Simulation summary

We ran r²SCAN+D3(BJ)-ATM on vanadium dioxide(R) and found that its C44 is 133.1 GPa, its largest on-site spin moment is 0.886 μB and its VRH Poisson's ratio is 0.283.
When L12 Ga₃Sc (using the ScAl₃ cell parameters) is calculated with r2SCAN, the C44 is 36.98 GPa, the VRH Poisson's ratio is 0.282, the aggregate compressional wave velocity V_P is 4.645 km s⁻¹, the shear sound speed (polycrystalline) is 2.561 km s⁻¹ and the Θ_D (elastic) is 330.1 K.
When rhombohedral CdHgSSe (space group R3m) is calculated with Stillinger-Weber (force field), the C44 is 25.76 GPa.
When trigonal Al₂C₄Ti₃W₃ (space group P3m1) is calculated with MACE-MPA-0 (machine-learned potential), the C44 is 148.9 GPa, the VRH Poisson's ratio is 0.266, the aggregate compressional wave velocity V_P is 6.764 km s⁻¹, the shear sound speed (polycrystalline) is 3.822 km s⁻¹ and the Θ_D (elastic) is 548.0 K.
We ran r²SCAN+rVV10 on B2 RuTi (space group Pm3̄m) and found that its C44 is 96.86 GPa, its VRH Poisson's ratio is 0.281, its aggregate compressional wave velocity V_P is 6.846 km s⁻¹, its shear sound speed (polycrystalline) is 3.779 km s⁻¹ and its Θ_D (elastic) is 515.8 K.
We ran r2SCAN on B2 MgAu (space group Pm-3m) and found that its C44 is 56.68 GPa, its melting temperature T_m is 1301 K, its VRH Poisson's ratio is 0.339, its aggregate compressional wave velocity V_P is 3.618 km s⁻¹, its shear sound speed (polycrystalline) is 1.788 km s⁻¹ and its Θ_D (elastic) is 230.4 K. As measured, it has a melting point of 1423 K.
We ran PET-OMat-S (machine-learned potential) on MnFe3Pd2Ni2 (space group P4mm) and found that its C44 is 98.91 GPa, its VRH Poisson's ratio is 0.232, its aggregate compressional wave velocity V_P is 4.805 km s⁻¹, its shear sound speed (polycrystalline) is 2.838 km s⁻¹ and its Θ_D (elastic) is 400.5 K.
When L10 CoNi (space group P4/mmm) is calculated with PET-OMat-S (machine-learned potential), the C44 is 133.4 GPa, the VRH Poisson's ratio is 0.290, the aggregate compressional wave velocity V_P is 5.944 km s⁻¹, the shear sound speed (polycrystalline) is 3.233 km s⁻¹ and the Θ_D (elastic) is 485.4 K.
We ran PBEsol on trigonal GaIn₂Sb₃ (space group P3m1) and found that its C44 is 19.76 GPa, its VRH Poisson's ratio is 0.290, its Vickers hardness H_V from an empirical formula is 3.308 GPa, its aggregate compressional wave velocity V_P is 3.623 km s⁻¹, its shear sound speed (polycrystalline) is 1.971 km s⁻¹ and its Θ_D (elastic) is 204.9 K.
When C40 CrSi2 (space group P6222) is calculated with MACE-MPA-0 (machine-learned potential), the C44 is 144.7 GPa, the VRH Poisson's ratio is 0.225, the aggregate compressional wave velocity V_P is 8.810 km s⁻¹, the shear sound speed (polycrystalline) is 5.250 km s⁻¹ and the Θ_D (elastic) is 757.9 K. When it is measured, the C44 is 149.1 GPa (single crystal), the Poisson's ratio is 0.18 and the Debye temperature is 793 K (single crystal, from elastic constants, from the single-crystal elastic constants of Nakamura).
We ran EAM (force field) on tetragonal Ag₃Fe₂Pd₃ (space group P4mm) and found that its C44 is 69.18 GPa.
When trigonal GaIn₃S₂Se₂ (space group P3m1) is calculated with PET-MAD-S 1.6+D3(BJ) (machine-learned potential), the C44 is 9.71 GPa.
When Li (space group Im-3m) is calculated with PBEsol+SOC, the C44 is 10.81 GPa and the VRH Poisson's ratio is 0.356. Experiment gives Li (Im-3m) a C44 of 9.6 GPa (single crystal) and a Poisson's ratio of 0.36 (bcc).
We ran MACE-MPA-0 (machine-learned potential) on trigonal CrSb₂W (space group P3̄m1) (remark: doubtful: it relaxed to a cell whose proportions differ from the given one's by over 8%) and found that its C44 is 113.9 GPa, its VRH Poisson's ratio is 0.292, its aggregate compressional wave velocity V_P is 3.733 km s⁻¹, its shear sound speed (polycrystalline) is 2.024 km s⁻¹ and its Θ_D (elastic) is 245.8 K.
We ran PBEsol on β-tin and found that its C44 is 22.07 GPa, its VRH shear modulus G is 14.42 GPa, its VRH-averaged elastic modulus E is 39.91 GPa and its VRH Poisson's ratio is 0.384. In experiments on it, the C44 is 21.93 GPa (white tin, single crystal, 288 K), the shear modulus is 18.4 GPa (tetragonal), the Young's modulus is 55 GPa (298 K) and the Poisson's ratio is 0.34 (polycrystal, rolled).
We ran PET-OMAD-S (machine-learned potential) on rhombohedral As₂Ga₂In₃Sb₃ (space group R3m) and found that its C44 is 20.71 GPa.